Simulation summary

crystal, symmetry, lab value, theory, volume [Å³ per atom]
BNH5Cl, "Cmc2_1, No. 36", "volume = 10.29 Å³/atom (150 K, diffraction)", HSE06+D3, 10
ZrNb, "Pmm2, No. 25", -, BEEF-vdW, 20